When Mn2YNbO6 in Cc is calculated with PBE, the volume is 13.8 Å³/atom.
When Co3Pd in Imm2 (-1% uniaxial strain along [100]) is calculated with PBEsol, the volume is 11.5 Å³/atom.
When FeZnAsCl in Cm (biaxially strained by +1.2% in the (001) plane) is calculated with PBE+D3(BJ), the volume is 22.4 Å³/atom.
When ZrCrN2 in P4/mmm is calculated with PBE, the volume is 10.9 Å³/atom.
We ran PBEsol on L10 FeNi in P4/mmm and found that its volume is 10.7 Å³/atom. Measurements on FeNi (P4/mmm) find a volume of 11.49 Å³/atom (diffraction).
When In4Ga2PAs5 in C2 is calculated with PBEsol, the volume is 25.8 Å³/atom.
When TiMo3Se8 in Imm2 is calculated with GFN1-xTB (tight binding) (remark: doubtful: it relaxed to a cell whose proportions differ from the given one's by over 8%), the volume is 20.1 Å³/atom.
When NiAs-type CuSn in P63/mmc is calculated with PBE, the volume is 19.3 Å³/atom. Experiment gives CuSn (P63/mmc) a volume of 19.33 Å³/atom (diffraction).